DFT results

hexagonal cadmium telluride, (10-10) surface, 15.8 Å thick layer by vdW-DF-cx -> calculated minimum direct band gap 1.066 eV [experimental value: CdTe (P63mc): band gap 1.47 eV (film, UV-Vis absorption)]
PbO (P63mc), sheet, 1 layer by DFT-HSE06 -> calculated minimum direct band gap 3.409 eV, directionally averaged hole effective mass (harmonic mean) 1.479 mₑ [experimental value: bulk PbO (P4/nmm): smallest direct gap 2.84 eV (300 K, optical absorption)]
SrMg₂As₂ (P-3m1, #164), (10-11) surface, 6.8 Å thick layer by HISS -> calculated minimum direct band gap 2.470 eV
MgZn4S3Te2 (R3m), (11-20) surface, 8.0 Å film by HSE03 -> calculated minimum direct band gap 2.752 eV
ZnSnPSb (Cc, #9), (010) surface, 4.2 Å thick layer by DFT-HSE06 -> calculated minimum direct band gap 1.533 eV
Rb₄HfTe₄ (I-42m, #121) by N12 -> calculated minimum direct band gap 2.368 eV
CdF₂ (cadmium fluoride) (P4₂/mnm, #136) by DFT-HSE06 -> calculated minimum direct band gap 4.978 eV [experimental value: CdF2 (Fm-3m): smallest direct gap 8.7 eV]
hexagonal lanthana by DFT-HSE06 -> calculated minimum direct band gap 5.404 eV [experimental value: La2O3 (C-form, Ia-3): optical gap 5.6 eV (film, onset of strong absorption, UV absorption edge)]
MgBi₂Te₄ (R-3m, #166) by HISS -> calculated minimum direct band gap 1.352 eV, directionally averaged hole effective mass (harmonic mean) 0.356 mₑ
In2AlAs3 (P63mc), (10-10) surface, 7.3 Å film by HISS -> calculated minimum direct band gap 1.912 eV
Sr₃SSe₂ (Immm, #71), (010) surface, 12.3 Å thick layer by BLYP -> calculated minimum direct band gap 2.408 eV
In₄NP₂As (Cm, #8), (010) surface, 10.1 Å thick layer by DFT-r2SCAN -> calculated minimum direct band gap 0.807 eV
CsCaSbBr₆ (P312, #149) by r2SCAN+SOC -> calculated minimum direct band gap 3.126 eV
MgHg₂ZnS₄ (R3m, #160), (11-20) surface, 4.0 Å thick layer by HISS -> calculated minimum direct band gap 3.722 eV
Ba₂Ag₂S₂Se (C2/m, #12), (001) surface, 5.9 Å thick layer by r2SCAN+SOC -> calculated minimum direct band gap 1.989 eV
InAl₂B₂As₅ (R3m, #160), (11-20) surface, 5.7 Å thick layer by DFT-r2SCAN -> calculated minimum direct band gap 0.664 eV
full-Heusler Sr₂AuBi, (110) surface, 5.6 Å thick layer by HSE12s -> calculated minimum direct band gap 0.881 eV
BiNO4 (Aem2), sheet, 2 layers by HISS+SOC -> calculated minimum direct band gap 4.655 eV
Mg2TaN3, (100) film, about 10 Å thick ({11-20} on the underlying hexagonal axes) by DFT-HSE06 -> calculated minimum direct band gap 4.007 eV
Ag₂GaBS₄ (I-4, #82), (100) surface, 8.2 Å thick layer by HISS -> calculated minimum direct band gap 3.155 eV
CdAlSbSe (R3m, #160) by DFT-r2SCAN -> calculated minimum direct band gap 0.904 eV
AsP₃ (Cm, #8), free-standing 2D crystal, 4-layer-thick film by rVV10 -> calculated minimum direct band gap 0.203 eV
Na₂H₆PtO₆ (P-3, #147) by vdW-DF-cx -> calculated minimum direct band gap 2.507 eV
Ge₂SeTe (Pmc2₁, #26), free-standing 2D crystal, 3-layer-thick film by SCAN (remark: doubtful: the cells may differ in a second way, such as a distortion that only some of them made, so their differences needn't come from the stated change) -> calculated minimum direct band gap 0.438 eV
Janus SnSSe (P3m1), sheet, 5 layers by DFT (LDA) -> calculated minimum direct band gap 0.578 eV
BeZnTe₂ (P3m1, #156) by PBEsol+D3(BJ) -> calculated minimum direct band gap 1.764 eV
Al₂C (P6₃/mmc, #194), (10-10) surface, 13.5 Å thick layer by DFT-HSE06 (remark: doubtful) -> calculated minimum direct band gap 0.692 eV
RaSr₂S₃ (P-3m1, #164), (10-10) surface, 11.3 Å thick layer by DFT-r2SCAN -> calculated minimum direct band gap 1.063 eV
MgZn₂SSe₂ (P3m1, #156), (11-20) surface, 4.0 Å thick layer by DFT (LDA) -> calculated minimum direct band gap 2.499 eV
ZrTi2SiO8 (Cmmm) by DFT-PBEsol -> calculated minimum direct band gap 1.863 eV
IrSbS (Pca2₁, #29), (100) surface, 6.0 Å thick layer by HISS -> calculated minimum direct band gap 1.385 eV
In₃AlAs₄ (P3m1, #156), (11-20) surface, 4.2 Å thick layer by HISS -> calculated minimum direct band gap 2.755 eV